Calculated properties

Formula & Symmetry & System & expt. & Theory & Remark & one-shot GW band gap [eV] \\
\hline
cubic Sr$_{4}$Bi$_{6}$O$_{19}$ & I23 & - & - & G₀W₀@r²SCAN & - & 2.05 \\
triclinic Ba$_{3}$Al$_{3}$N$_{5}$ & P$\bar{1}$ & - & - & G₀W₀@r²SCAN & - & 3.04 \\
monoclinic InAl$_{2}$P$_{3}$ & Cc & - & - & G₀W₀@r²SCAN & - & 2.59 \\
monoclinic ZnBe$_{2}$Te$_{3}$ & Cc & - & - & G₀W₀@r²SCAN & - & 3.20 \\
rhombohedral ScAlCO & R$\bar{3}$m & - & - & G₀W₀@r²SCAN & - & 1.54 \\
Tl2Pt2O7 & Fd-3m & - & - & G₀W₀@r²SCAN & - & 1.70 \\
orthorhombic Sb$_{2}$Te$_{2}$S & Pnma & - & - & G₀W₀@r²SCAN & - & 0.68 \\
scheelite-type ErVO$_{4}$ & - & - & - & G₀W₀@r²SCAN & 4f levels left out & 4.68 \\
rhombohedral Tl$_{2}$ZrI$_{6}$ & R$\bar{3}$ & - & - & G₀W₀@r²SCAN & - & 3.14 \\
zinc-blende CdS & F-43m & - & band gap 2.42 eV (sphalerite, 298 K) & G₀W₀@r²SCAN & - & 2.34 \\
cubic In$_{2}$Ge$_{2}$O$_{7}$ & Fd$\bar{3}$m & atoms: as cut & In2Ge2O7 (C2/m): band gap 4.43 eV & G₀W₀@r²SCAN & - & 3.50 \\
orthorhombic CaTb$_{2}$Se$_{4}$ & Pnma & - & - & G₀W₀@r²SCAN & 4f levels left out & 2.56 \\
SiSe2 & Fdd2 & - & SiSe2 (phase not stated): band gap 2.4 eV & G₀W₀@r²SCAN & - & 3.83 \\
GePN3 & P21 & atoms: as cut & - & G₀W₀@r²SCAN & - & 6.05 \\
monoclinic CaBiO$_{3}$ & P2$_{1}$/c & - & - & G₀W₀@r²SCAN & - & 1.80 \\
tetragonal Cd$_{4}$ZnTe$_{5}$ & I$\bar{4}$ & - & Cd4ZnTe5 (alloy, F-43m): band gap 1.57 eV (300 K, optical transmission cut-on) & G₀W₀@r²SCAN & - & 1.90 \\